First-principles data

Al2NAs (P3m1), on the lattice of Al2NP | r2SCAN+D3(BJ) | total density of states (TDOS) at E_F: 0.104 states/eV per atom
face-centered cubic cobalt | optB86b-vdW | total density of states (TDOS) at E_F: 1.215 states/eV per atom | average band velocity magnitude at E_F: 3.673 10⁵ m/s | spin polarisation near the Fermi level: -76.27 % | G_H: 108.7 GPa | Hill-averaged Young's modulus: 281.4 GPa | second-order elastic constant C11: 313.5 GPa [lab value: Young's modulus 199.7 GPa (β (fcc), 298 K), C11 225 GPa (298 K); Co (P63/mmc): shear modulus 75 GPa]
CoAg (Pm-3m) | GGA-PBEsol | total density of states (TDOS) at E_F: 0.907 states/eV per atom | average band velocity magnitude at E_F: 3.480 10⁵ m/s | spin polarisation near the Fermi level: -69.32 % | maximum spin magnetic moment on a single atom: 1.654 μB | energy relative to the Cmmm phase: 49.78 meV/atom
tetragonal Ag4AuNiSn2 (P-4m2, No. 115), fixed Ag4CuNiSn2 cell | GGA-PBE (remark: doubtful) | total density of states (TDOS) at E_F: 0.396 states/eV per atom
tetragonal FeMn7C2 (P4/mmm, No. 123) | r²SCAN | total density of states (TDOS) at E_F: 0.817 states/eV per atom | spin polarisation near the Fermi level: 42.28 % | maximum spin magnetic moment on a single atom: 3.294 μB
cubic Si4Ge3C (P-43m, No. 215) | LDA | total density of states (TDOS) at E_F: 0.063 states/eV per atom
cubic Ni2AgSn (Fm-3m, No. 225), +2.4% biaxial strain parallel to (111), zero out-of-plane strain | GGA-PBE | total density of states (TDOS) at E_F: 0.627 states/eV per atom | average band velocity magnitude at E_F: 5.749 10⁵ m/s | E_strain: 14.96 meV/atom | average in-plane normal stress (+ tensile, − compressive): 6.417 GPa
cubic perovskite SrNbO3, -1.2% (001) biaxial strain | SCAN (remark: doubtful: the k-mesh, or the interpolation on it, may be too coarse) | total density of states (TDOS) at E_F: 0.247 states/eV per atom
tetragonal CeB5C (P4mm, No. 99) | GGA-PBE | total density of states (TDOS) at E_F: 0.688 states/eV per atom | spin polarisation near the Fermi level: 11.81 % | maximum spin magnetic moment on a single atom: 0.209 μB
hexagonal LaAg5 (P6/mmm, No. 191) | AM05 | total density of states (TDOS) at E_F: 0.524 states/eV per atom
trigonal TaCr2MoCN3 (P3m1, No. 156) | GGA-PBE | total density of states (TDOS) at E_F: 0.384 states/eV per atom
cubic chromium nitride | r2SCAN+rVV10 (remark: not the ground state) | total density of states (TDOS) at E_F: 0.358 states/eV per atom | average band velocity magnitude at E_F: 2.513 10⁵ m/s | spin polarisation near the Fermi level: 77.75 % | maximum spin magnetic moment on a single atom: 2.874 μB [lab value: ordered moment 2.4 μB (for Cr, in the orthorhombic phase below the Néel point, by neutron diffraction)]
Sb (Pm-3m), at 1 GPa | RPBE | total density of states (TDOS) at E_F: 0.491 states/eV per atom | average band velocity magnitude at E_F: 15.89 10⁵ m/s
1T-cobalt ditelluride | LAK | total density of states (TDOS) at E_F: 0.413 states/eV per atom | average band velocity magnitude at E_F: 6.739 10⁵ m/s
NaCl-type vanadium monohydride | LDA | total density of states (TDOS) at E_F: 0.799 states/eV per atom | average band velocity magnitude at E_F: 3.124 10⁵ m/s
cubic NbCo2 (Fd-3m, No. 227) | GGA-PBE | total density of states (TDOS) at E_F: 1.491 states/eV per atom
rock-salt ScAs (Fm-3m) | PW91 | total density of states (TDOS) at E_F: 0.132 states/eV per atom
trigonal PtSeTe (P3m1, No. 156), under 2 GPa pressure | optB88-vdW | total density of states (TDOS) at E_F: 0.348 states/eV per atom
cubic Laves phase TiCo2, ε_[001] = +3%, uniaxial | GGA-PBE | total density of states (TDOS) at E_F: 1.552 states/eV per atom | E_strain: 7.799 meV/atom | uniaxial normal stress (compression negative): 6.603 GPa
orthorhombic Pd5CoSn2 (Pmm2, No. 25), under 2.5 GPa pressure | GGA-PBEsol | total density of states (TDOS) at E_F: 0.639 states/eV per atom | spin polarisation near the Fermi level: -40.45 % | maximum spin magnetic moment on a single atom: 1.642 μB
hexagonal tungsten mononitride (WN) (P63/mmc, No. 194) | GGA-PBE | total density of states (TDOS) at E_F: 0.305 states/eV per atom
CoPt3Sn4 (R3m) | RPBE | total density of states (TDOS) at E_F: 0.503 states/eV per atom
hexagonal NbMoS4 (P-6m2, No. 187), +3% (0001) biaxial strain | LDA | total density of states (TDOS) at E_F: 0.469 states/eV per atom | E_strain: 25.18 meV/atom | average in-plane normal stress (+ tensile, − compressive): 7.393 GPa
tetragonal Bi2ScTiO6 (I4/m, No. 87) | PW91 (remark: doubtful: a missing or small moment may come from starting with too little spin, or none) | total density of states (TDOS) at E_F: 0.348 states/eV per atom